First-principles data

Compound; Space group; Case; Theory; Remark; Result; experiment
MgAl; P4/mmm; -; AM05; doubtful: it includes the strain energy of another functional's geometry; relative energy E_rel (reference: R-3m ordering) -32.77 meV atom⁻¹; -
Pb4SnS3Se2; I4mm; +0.5% uniaxial strain along [100]; DFT (PBEsol); -; "strain energy Es 0.114 meV atom⁻¹; σ (uniaxial, tension positive) 0.300 GPa"; -
SnPF; P3m1; -; PBE+D3(BJ); -; atomic volume 20.3 Å^3/atom; -
Ca2N; R-3m; -; optB88-vdW; -; "average DOS within approximately ±0.2 eV of the Fermi level 0.308 states/eV per atom; Fermi-surface average of vF 4.497 10⁵ m/s"; -
B1-MoN; Fm-3m; -; PBE+D2; -; atomic volume 10.1 Å^3/atom; MoN (P63mc): volume 10.01 Å³/atom (diffraction)
SnSi2Ge3; I-4m2; -; DFT (PBEsol); -; atomic volume 23.4 Å^3/atom; -
Pb2ZrTiO6; I4mm; -; DFT (PBEsol); -; "lattice parameter a 5.664 angstrom; cell length c 8.313 angstrom; mass density 8.089 g/cm³; mean NN distance 2.046 angstrom; d_min(Pb–any atom) 2.537 angstrom"; -
InAuPdSn; P3m1; -; MACE-MPA-0 (machine-learned potential); -; "Hill-averaged shear modulus GH 18.85 GPa; E_Hill 52.34 GPa; elastic stiffness constant C11 89.93 GPa; elastic stiffness constant C12 74.31 GPa; elastic stiffness constant C13 57.50 GPa; elastic stiffness constant C33 152.0 GPa"; -
tetragonal LaOF; P4/nmm; -; PBE+D3(BJ)+SOC; -; calculated band gap 4.34 eV; -
Pb3Zr2O7; I4/mmm; at 3 GPa; MACE-MPA-0 (machine-learned potential); -; atomic volume 15.3 Å^3/atom; -
double perovskite Cs2NaScCl6; Fm-3m; -; DFT (PBEsol); -; bulk modulus B0 23 GPa; -
GaScBN3; P3m1; lattice fixed to that of GaAlBN3; DFT (PBE); -; calculated band gap 2.81 eV; -
Mn6PbGeC2; P4/mmm; -; revPBE; doubtful: the average over energy may be far from the value at the Fermi level itself, and can even change the other way; "average DOS within approximately ±0.2 eV of the Fermi level 0.935 states/eV per atom; DOS spin polarization near EF -26.35 %"; -
ordered Ge0.75Sn0.25O2; P2/m; -; DFT (PBEsol); without LO-TO splitting; highest Γ-point phonon frequency 794 cm⁻¹; -
Al2GaP3; Cc; (001) in-plane biaxial strain of +3%; GFN1-xTB (tight binding); -; atomic volume 22.7 Å^3/atom; -
rock-salt NaBr; -; -; hybrid DFT (HSE06); -; calculated minimum vertical band gap 5.198 eV; band gap 7.1 eV
AgCu4; C2/m; (100) in-plane biaxial strain of -1%; DFT (PBEsol); -; atomic volume 12.4 Å^3/atom; -
Pt3Ag; Pm-3m; -; RPBE; -; Fermi-surface average of vF 4.414 10⁵ m/s; -
cubic perovskite SrZrO3; -; P = 4.5 GPa; rVV10; -; "Hill-averaged shear modulus GH 95.77 GPa; E_Hill 242.9 GPa; elastic stiffness constant C11 356.4 GPa; elastic stiffness constant C12 83.67 GPa; elastic stiffness constant C44 75.35 GPa"; SrZrO3 (perovskite, Pnma) at ambient pressure: Young's modulus 170 GPa
Mg6CdZnS8; Cmmm; -; DFT (LDA); without LO-TO splitting; highest Γ-point phonon frequency 343 cm⁻¹; -
LaSi2; I4/mmm; -; DFT (PBEsol); -; "mass density 4.398 g/cm³; mean NN distance 2.475 angstrom; lattice parameter a 4.253 angstrom; cell length c 8.143 angstrom; mean distance between the Si site and its first-shell neighbors 2.235 angstrom"; LaSi2 (β): density 5.1 g/cm³ (X-ray)
PbGeCTe; -; sheet, -1% biaxial strain in its plane; SevenNet-0 (machine-learned potential); -; "strain energy Es 2.534 meV atom⁻¹; avg. in-plane σ2D (tension > 0) -1.674 N/m"; -
Li2Zn; P6/mmm; -; PET-OMat-S (machine-learned potential); -; atomic volume 15.2 Å^3/atom; -
ordered Hg0.5Zn0.5Se; P3m1; -; DFT (PBE); -; "Hill-averaged shear modulus GH 17.91 GPa; E_Hill 47.78 GPa; elastic stiffness constant C11 69.19 GPa; elastic stiffness constant C12 37.23 GPa; elastic stiffness constant C13 32.09 GPa; elastic stiffness constant C33 93.81 GPa"; -